DFT results

| compound | symmetry | system | theory | remark | result | experiment |
|---|---|---|---|---|---|---|
| La8IrRuZn6 | No. 65 | at 1 GPa | DFT (r2SCAN) | - | cell parameter a 7.337 Å; b-axis length 14.81 Å; c 7.334 Å; ρ 7.487 g/cm3; average nearest-neighbor distance 3.155 Å; shortest bond length from Ru to its first coordination sphere 3.144 Å | - |
| CdSnZn2Te4 | No. 82 | - | DFT (PBEsol) | - | cell parameter a 6.514 Å; c 12.51 Å; ρ 5.458 g/cm3; average nearest-neighbor distance 2.713 Å | - |
| Y4PtGa3 | No. 44 | at 0.5 GPa | DFT (r2SCAN) | - | cell parameter a 3.957 Å; b-axis length 4.330 Å; c 21.76 Å; ρ 6.770 g/cm3; average nearest-neighbor distance 2.832 Å; shortest bond length from Pt to its first coordination sphere 2.776 Å | - |
| C34H44 | No. 2 | at 1.5 GPa | HSE06+D3 | - | cell parameter a 5.183 Å; b-axis length 8.170 Å; c 14.44 Å; ρ 1.284 g/cm3; average nearest-neighbor distance 1.127 Å; shortest bond length from C to its first coordination sphere 1.078 Å | C34H44 (P-1): a = 5.392, b = 8.66, c = 15.19 Å (single crystal, 223.2 K, single-crystal X-ray diffraction, on the paper's own axes) |
| Ni2PdSn2 | P3m1 | +0.5% biaxial strain in the (0001) plane | DFT (r2SCAN) | - | cell parameter a 4.249 Å; c 5.252 Å; ρ 9.326 g/cm3; average nearest-neighbor distance 2.548 Å; shortest bond length from Sn to its first coordination sphere 2.457 Å; d_max from Sn to its first coordination shell 2.879 Å | - |
| Ca2In | Pnma | +2% biaxial strain in the (001) plane | DFT (r2SCAN) | - | cell parameter a 7.397 Å; b-axis length 5.477 Å; c 9.827 Å; ρ 3.253 g/cm3; average nearest-neighbor distance 3.264 Å; shortest bond length from Ca to its first coordination sphere 3.210 Å | Ca2In (Pnma): a = 7.275, b = 5.371, c = 9.99 Å (diffraction, on the paper's own axes) |
| K4InBrCl4 | Cm | -1.2% biaxial strain in the (001) plane | DFT (r2SCAN) | - | cell parameter a 14.07 Å; b-axis length 6.298 Å; c 10.00 Å; ρ 2.568 g/cm3; average nearest-neighbor distance 3.127 Å; shortest bond length from In to its first coordination sphere 3.149 Å | - |
| Sc5Pt4Li | P4/mmm | -2.4% biaxial strain in the (001) plane | DFT (r2SCAN) | - | cell parameter a 3.292 Å; c 16.76 Å; ρ 9.255 g/cm3; average nearest-neighbor distance 2.828 Å; shortest bond length from Li to its first coordination sphere 3.006 Å; d_max from Li to its first coordination shell 3.411 Å | - |
| Ba2AuN | No. 63 | - | DFT (r2SCAN) | - | cell parameter a 3.873 Å; b-axis length 19.98 Å; c 5.667 Å; ρ 7.354 g/cm3; average nearest-neighbor distance 2.855 Å; shortest bond length from N to its first coordination sphere 2.704 Å | - |
| Ni3Ag3Sn2 | P4mm | -1.2% biaxial strain in the (001) plane | DFT (r2SCAN) | - | cell parameter a 4.047 Å; c 7.631 Å; ρ 9.794 g/cm3; average nearest-neighbor distance 2.660 Å; shortest bond length from Ag to its first coordination sphere 2.744 Å; d_max from Ag to its first coordination shell 3.106 Å | - |
| TiCo2Sn | No. 123 | +1% biaxial strain in the (001) plane | DFT (r2SCAN) | - | cell parameter a 3.128 Å; c 5.899 Å; ρ 8.181 g/cm3; average nearest-neighbor distance 2.629 Å; shortest bond length from Ti to its first coordination sphere 2.598 Å; d_max from Ti to its first coordination shell 2.598 Å | unstrained TiCo2Sn (AlCu2Mn type, Fm-3m): density = 8.49 g/cm³ (X-ray density) |
| SnPb4S2Te3 | No. 107 | - | hybrid DFT (HSE06) | - | cell parameter a 4.456 Å; c 31.57 Å; ρ 7.388 g/cm3; average nearest-neighbor distance 2.959 Å; shortest bond length from Te to its first coordination sphere 3.084 Å; d_max from Te to its first coordination shell 3.622 Å | - |
| carbon disulfide | No. 136 | at 2 GPa | r²SCAN+rVV10 | - | cell parameter a 4.871 Å; c 5.568 Å; ρ 1.914 g/cm3; average nearest-neighbor distance 1.549 Å; shortest bond length from C to its first coordination sphere 1.549 Å; d_max from C to its first coordination shell 1.549 Å | CS2 (Cmce) at ambient pressure: density = 1.554 g/cm³ |
| Hf9Fe6CoIn14 | No. 225 | - | DFT (PBE) | - | cell parameter a 13.30 Å | - |
| HfZr2Pt4Ge4 | No. 71 | at 2 GPa | DFT (r2SCAN) | - | cell parameter a 4.076 Å; b-axis length 6.869 Å; c 13.33 Å; ρ 12.74 g/cm3; average nearest-neighbor distance 2.569 Å; shortest bond length from Zr to its first coordination sphere 2.925 Å | - |
| Hf2SnS4Te2 | No. 156 | - | r²SCAN+D3(BJ) | - | cell parameter a 3.748 Å; c 18.75 Å; ρ 6.255 g/cm3; average nearest-neighbor distance 2.634 Å; shortest bond length from S to its first coordination sphere 2.525 Å; d_max from S to its first coordination shell 2.601 Å | - |
| NaRhF6 | No. 148 | - | DFT (r2SCAN) | doubtful: the cell may not be fully relaxed | cell parameter a 5.088 Å; ρ 3.636 g/cm3 | a = 5.24, c = 14.62 Å (powder XRD) |
| Al2B3As3Sb2 | Imm2 | - | DFT (r2SCAN) | - | cell parameter a 3.708 Å; b-axis length 3.759 Å; c 27.56 Å; ρ 4.795 g/cm3; average nearest-neighbor distance 2.247 Å | - |
| uranium antimonide | No. 225 | - | DFT (PBEsol) | - | cell parameter a 6.092 Å; ρ 10.57 g/cm3; average nearest-neighbor distance 3.046 Å; minimum distance from U to any other atom 3.046 Å | a = 6.176 Å (diffraction), density = 9.98 g/cm³ (NaCl type) |
| pyrochlore lanthanum stannate | - | - | hybrid DFT (HSE06) | - | cell parameter a 10.70 Å; ρ 6.795 g/cm3; average nearest-neighbor distance 2.143 Å; shortest bond length from Sn to its first coordination sphere 2.077 Å; d_max from Sn to its first coordination shell 2.077 Å | a = 10.711 Å (single crystal, single-crystal X-ray diffraction) |
| chalcopyrite silver indium telluride | - | at 4 GPa | hybrid DFT (HSE06) | - | cell parameter a 6.351 Å; c 12.50 Å; ρ 6.297 g/cm3; average nearest-neighbor distance 2.728 Å; shortest bond length from Ag to its first coordination sphere 2.720 Å; d_max from Ag to its first coordination shell 2.720 Å | AgInTe2 (chalcopyrite, I-42d) at ambient pressure: a = 6.42, c = 12.59 Å (298 K), density = 6.12 g/cm³ (X-ray) |
| C9H5F3MoO3 | P1 | at 8 GPa | r²SCAN+D3(BJ) | - | cell parameter a 5.768 Å; b-axis length 5.869 Å; c 6.296 Å; ρ 2.731 g/cm3; average nearest-neighbor distance 1.188 Å; shortest bond length from H to its first coordination sphere 1.068 Å | C9H5F3MoO3 (P1): a = 6.453, b = 6.544, c = 6.785 Å (single crystal, 123 K, single-crystal X-ray diffraction, on the paper's own axes) |
| indium bismuthide | No. 123 | - | DFT (r2SCAN) | - | cell parameter a 3.408 Å; c 5.142 Å; ρ 9.002 g/cm3; average nearest-neighbor distance 3.408 Å; shortest bond length from Bi to its first coordination sphere 3.408 Å; d_max from Bi to its first coordination shell 3.524 Å | - |
| Hf3WO8 | No. 115 | - | DFT (r2SCAN) | - | cell parameter a 3.556 Å; c 10.13 Å; ρ 10.98 g/cm3; average nearest-neighbor distance 2.056 Å | - |